Compound & Space group & Functional & Remark & Result & measured \\
\hline
W & Im-3m & optB88-vdW & - & lattice constant a 3.181 Å & a = 3.158 Å (bcc, 298 K) \\
K₂AgVS₄ (potassium silver vanadium sulfide) & Fddd & rev-vdW-DF2 & - & lattice constant a 5.761 Å; lattice constant b 12.819 Å; lattice constant c 21.997 Å & a = 5.807, b = 12.939, c = 22.296 Å (diffraction, on the paper's own axes) \\
CaV2O6 & C2/m & BEEF-vdW & - & lattice constant a 10.496 Å; lattice constant b 3.675 Å; lattice constant c 7.266 Å; cell angle β 102.53 degrees & a = 10.063, b = 3.674, c = 7.04 Å (powder, synchrotron X-ray diffraction, on the paper's own axes) \\
AlN (aluminum nitride) & - & GGA-PBEsol & - & lattice constant a 3.114 Å; lattice constant c 4.984 Å & a = 3.11, c = 4.979 Å (hexagonal) \\
ThRh3 & Pm-3m & HSEsol & - & lattice constant a 4.051 Å & a = 4.146 Å (diffraction) \\
rhombohedral B₄C & - & B3LYP & - & lattice constant a 5.643 Å; lattice constant c 12.087 Å & a = 5.62, c = 12.12 Å (rhombohedral) \\
LiSrAl₃N₄ (lithium strontium aluminum nitride) & P-1 & r²SCAN0 & - & lattice constant a 5.807 Å; lattice constant b 7.434 Å; lattice constant c 9.866 Å; cell angle α 83.62 degrees; cell angle β 76.83 degrees; cell angle γ 79.59 degrees & - \\
alpha-MnAs & P6₃/mmc & vdW-DF-cx & - & lattice constant a 3.600 Å; lattice constant c 5.326 Å & a = 3.71, c = 5.69 Å (NiAs type) \\
1T-PdTe₂ & - & PBE0 & - & lattice constant a 4.050 Å; lattice constant c 5.212 Å & a = 4.037, c = 5.132 Å (merenskyite) \\
fluorite-type AuGa₂ & - & LAK & - & lattice constant a 6.216 Å & a = 6.08 Å (fluorite, 298 K) \\
chalcopyrite TlCuSe₂ & - & HSE06+D3 & - & lattice constant a 5.786 Å; lattice constant c 11.718 Å & a = 5.844, c = 11.65 Å (chalcopyrite, 298 K, low-temperature form) \\
bixbyite In₂O₃ & Ia-3 & HSE06+D3 & - & lattice constant a 10.071 Å & a = 10.118 Å (bulk) \\
Cu3SbSe4 & I-42m & r²SCANh & - & lattice constant a 5.653 Å; lattice constant c 11.277 Å & a = 5.645 Å (famatinite) \\
LaAuSb₂ (lanthanum gold antimonide) & P4/nmm & r²SCAN & - & lattice constant a 4.454 Å; lattice constant c 10.689 Å & a = 4.434, c = 10.472 Å (tetragonal ZrCuSi2 type, powder XRD) \\
powellite (CaMoO₄) & - & GGA-PBEsol & - & lattice constant a 5.204 Å; lattice constant c 11.304 Å & a = 5.225, c = 11.432 Å (powellite, synthetic, annealed at 1000 C) \\
W18O49 & P2/m & r²SCAN+U & - & lattice constant a 13.980 Å; lattice constant b 3.787 Å; lattice constant c 17.950 Å; cell angle β 110.14 degrees & a = 18.329, b = 3.784, c = 14.037 Å (polycrystal, powder X-ray diffraction, on the paper's own axes) \\
Rb₂Cu₂TiS₄ (rubidium copper titanium sulfide) & P4₂/mcm & r²SCAN & - & lattice constant a 5.593 Å; lattice constant c 13.296 Å & a = 5.605, c = 13.154 Å (153 K, X-ray diffraction) \\
Ti2InC & P63/mmc & PBE+D3 & - & lattice constant a 3.107 Å; lattice constant c 14.010 Å & a = 3.13, c = 14.06 Å (MAX phase) \\
tetragonal CeC₂ & I4/mmm & revPBE+D3 & - & lattice constant a 3.720 Å; lattice constant c 6.260 Å & a = 3.878, c = 6.488 Å (diffraction) \\
full-Heusler Co₂TiSn & - & B3LYP & - & lattice constant a 6.142 Å & a = 6.07 Å (L2_1 full Heusler) \\
CuB2O4 & I-42d & r²SCAN+D3 & - & lattice constant a 11.459 Å; lattice constant c 5.610 Å & a = 11.528, c = 5.607 Å (tetragonal) \\
Ce-Rh compound CeRh₃ & Pm-3m & GGA-PBEsol & - & lattice constant a 3.998 Å & a = 4.012 Å (Cu3Au type) \\
KSb (potassium antimonide) & P2₁/c & BEEF-vdW & - & lattice constant a 7.366 Å; lattice constant b 7.123 Å; lattice constant c 13.719 Å; cell angle β 115.25 degrees & a = 7.156, b = 6.917, c = 13.355 Å (diffraction, on the paper's own axes) \\
tetragonal LaC2 & I4/mmm & revTPSS & - & lattice constant a 3.924 Å; lattice constant c 6.591 Å & a = 3.932, c = 6.574 Å (tetragonal CaC2-type, powder XRD) \\
Ruddlesden-Popper Ba₃Zr₂S₇ & P4₂/mnm & HSEsol & - & lattice constant a 7.052 Å; lattice constant c 25.080 Å & a = 7.071, c = 25.418 Å (n=2 Ruddlesden-Popper, tetragonal, single crystal, 100 K, single-crystal X-ray diffraction) \\
BaV₆O₁₁ (barium vanadium oxide) & P6₃/mmc & r²SCAN & - & lattice constant a 5.802 Å; lattice constant c 13.227 Å & - \\
SrCd₂Sb₂ (strontium cadmium antimonide) & P-3m1 & AM05 & - & lattice constant a 4.718 Å; lattice constant c 7.749 Å & a = 4.709, c = 7.822 Å (diffraction) \\
zinc-blende CuCl & F-43m & r²SCAN & - & lattice constant a 5.357 Å & a = 5.417 Å (zincblende) \\
MgAl₂O₄ spinel & - & HSE06+D3 & - & lattice constant a 8.015 Å & a = 8.083 Å (spinel, inversion 0.07) \\
dimorphite (As₄S₃) & - & revPBE & it relaxed far from the starting structure & lattice constant a 11.944 Å; lattice constant b 11.298 Å; lattice constant c 13.334 Å & a = 11.21, b = 9.9, c = 6.58 Å (diffraction, on the paper's own axes) \\
YBCO (Ba2YCu3O7) & - & revPBE & - & lattice constant a 3.853 Å; lattice constant b 3.944 Å; lattice constant c 11.986 Å & a = 3.814, b = 3.881, c = 11.639 Å (diffraction, on the paper's own axes) \\
Heusler Ni₂HfAl & - & r²SCAN & - & lattice constant a 6.042 Å & a = 6.08 Å \\